{"compound": "BaSrZr2O6", "space_group": "P4/mmm", "method": "LDA", "density [g/cm³]": 6.013, "mean distance to the nearest neighbour [Å]": 2.216, "lattice constant a [Å]": 4.112, "lattice constant c [Å]": 8.222, "mean distance from the Zr site to its 6 nearest neighbours [Å]": 2.056}
{"compound": "Ni", "space_group": "Fm-3m", "method": "PBEsol", "density [g/cm³]": 9.351, "mean distance to the nearest neighbour [Å]": 2.452, "lattice constant a [Å]": 3.467, "mean distance from the Ni site to its 12 nearest neighbours [Å]": 2.452, "experiment": "density 8.9 g/cm³ (fcc, 298 K), a = 3.52 Å (fcc, 298 K)"}
{"compound": "B20 CoSi", "space_group": "P2₁3, cubic", "system": "-0.5% (001) biaxial strain", "method": "PBE", "density [g/cm³]": 6.692, "mean distance to the nearest neighbour [Å]": 2.312, "shortest distance from Co to its first shell of neighbours [Å]": 2.312, "longest distance from Co to its first shell of neighbours [Å]": 2.727, "strain normal to the (001) plane [%]": 0.404, "experiment": "unstrained CoSi (cubic, P213): density 6.65 g/cm³"}
{"compound": "3R-MoSSe", "method": "r²SCAN+D3(BJ)", "density [g/cm³]": 6.025, "mean distance to the nearest neighbour [Å]": 2.445, "lattice constant a [Å]": 3.237, "lattice constant c [Å]": 18.86, "mean distance from the Mo site to its 6 nearest neighbours [Å]": 2.464}
{"compound": "orthorhombic AuCdGe₈", "space_group": "Cmmm, orthorhombic", "method": "PBEsol", "density [g/cm³]": 7.211, "mean distance to the nearest neighbour [Å]": 2.530, "lattice constant a [Å]": 5.307, "lattice constant b [Å]": 12.54, "mean distance from the Ge site to its 4 nearest neighbours [Å]": 2.602}
{"compound": "ReO3-type WO₃", "system": "+2% (001) biaxial strain", "method": "PBE", "density [g/cm³]": 6.583, "mean distance to the nearest neighbour [Å]": 1.934, "shortest distance from W to its first shell of neighbours [Å]": 1.912, "longest distance from W to its first shell of neighbours [Å]": 1.955, "strain normal to the (001) plane [%]": -0.275, "experiment": "unstrained WO3 (P21/c): density 7.16 g/cm³ (crystalline, approximate)"}
{"compound": "B2 ScAl", "method": "PBEsol", "density [g/cm³]": 3.196, "mean distance to the nearest neighbour [Å]": 2.896, "lattice constant a [Å]": 3.344, "mean distance from the Al site to its 8 nearest neighbours [Å]": 2.896, "experiment": "a = 3.388 Å"}
{"compound": "Fe13Ni3", "space_group": "P4/mmm", "method": "PBE", "density [g/cm³]": 8.058, "mean distance to the nearest neighbour [Å]": 2.469, "lattice constant a [Å]": 5.694, "lattice constant c [Å]": 5.734, "mean distance from the Ni site to its 8 nearest neighbours [Å]": 2.473}
{"compound": "Na2MoO4", "space_group": "Fd-3m", "system": "+0.5% uniaxial strain along [001]", "method": "r2SCAN", "density [g/cm³]": 3.660, "mean distance to the nearest neighbour [Å]": 1.947, "shortest distance from Na to its first shell of neighbours [Å]": 2.379, "longest distance from Na to its first shell of neighbours [Å]": 2.396, "mean transverse strain [%]": -0.114, "experiment": "unstrained Na2MoO4 (cubic, H1_1 type, Fd-3m): density 3.6 g/cm³"}
{"compound": "tetragonal CuZn₂ScSe₄", "space_group": "I-42m, tetragonal", "method": "PBE", "density [g/cm³]": 4.750, "mean distance to the nearest neighbour [Å]": 2.481, "lattice constant a [Å]": 5.735, "lattice constant c [Å]": 11.80, "mean distance from the Sc site to its 4 nearest neighbours [Å]": 2.593}
{"compound": "cubic Fe₃O₄", "space_group": "Fd-3m, cubic", "system": "+0.8% (110) biaxial strain", "method": "PBEsol", "remark": "not the ground state", "density [g/cm³]": 5.840, "mean distance to the nearest neighbour [Å]": 1.915, "shortest distance from O to its first shell of neighbours [Å]": 1.908, "longest distance from O to its first shell of neighbours [Å]": 1.935, "strain normal to the (110) plane [%]": -1.108, "experiment": "unstrained Fe3O4 (magnetite, Fd-3m): density 5.2 g/cm³ (synthetic)"}
{"compound": "orthorhombic CuGaCd", "space_group": "Pmmm, orthorhombic", "method": "PBEsol", "density [g/cm³]": 7.675, "mean distance to the nearest neighbour [Å]": 2.562, "lattice constant a [Å]": 2.787, "lattice constant b [Å]": 4.151, "lattice constant c [Å]": 4.594, "mean distance from the Cd site to its 4 nearest neighbours [Å]": 2.687}